Simulation summary

CdO in No. 216 | LDA (remark: without LO-TO splitting) | highest-frequency Γ mode without LO–TO splitting 354 cm-1; vs experiment: CdO (rocksalt, Fm-3m): highest zone-centre phonon 262 cm⁻¹ (infrared measurements)
ordered Hf0.5Zr0.5O2 in No. 115, +1.2% biaxial strain parallel to (001) | HSE06@PBE | calculated E_g (direct) 6.169 eV
AuGaSeTe in R3m | optB88-vdW | formation enthalpy -0.06 eV atom⁻¹
Li5NCl2 in No. 166 | r2SCAN+D3(BJ)-ATM | cell volume per atom 13.2 Å³ per atom